Calculated properties

Ge3N4 (space group I-43d); r2SCAN meta-GGA; V/N: 11.3 Å³ per atom
wurtzite AlN (space group P63mc), +2.4% biaxial strain in the (11-20) plane; MEAM (force field); V/N: 10.7 Å³ per atom; vs experimental value: unstrained AlN (P63mc): volume = 10.43 Å³/atom (diffraction)
VMnO3 (space group R32); SevenNet-l3i5 (machine-learned potential); V/N: 11.0 Å³ per atom
Sc5In2N7 (space group I4/mmm), under uniaxial strain of +1.5% in the [001] direction; DFT (PBE); V/N: 12.1 Å³ per atom
Ni3Sn2Sb2 (space group C2/m), biaxial ε∥ = -2%, (100) plane; DFT (PBEsol); V/N: 17.5 Å³ per atom
In3P2As (space group P3m1); GFN1-xTB (tight binding); V/N: 27.0 Å³ per atom
WO3 (space group Pm-3m); r2SCAN meta-GGA; V/N: 13.7 Å³ per atom; vs experimental value: WO3 (P21/c): volume = 13.24 Å³/atom (diffraction)
PtCu (space group P4/mmm), P = 6 GPa; DFT (PBE); V/N: 13.6 Å³ per atom
SrSnO3 (space group Pm-3m), P = 20 GPa; optB88-vdW; V/N: 12.4 Å³ per atom; vs experimental value: SrSnO3 (Pnma) at ambient pressure: volume = 13.13 Å³/atom (diffraction)
YLuO3 (space group P3m1), under uniaxial strain of +2.4% in the [0001] direction; AM05; V/N: 12.9 Å³ per atom
Cd2SSe (space group P-4m2); Stillinger-Weber (force field); V/N: 26.2 Å³ per atom
Fe14CoNi (space group Cmmm), -0.5% biaxial strain in the (001) plane; EAM (force field); V/N: 11.6 Å³ per atom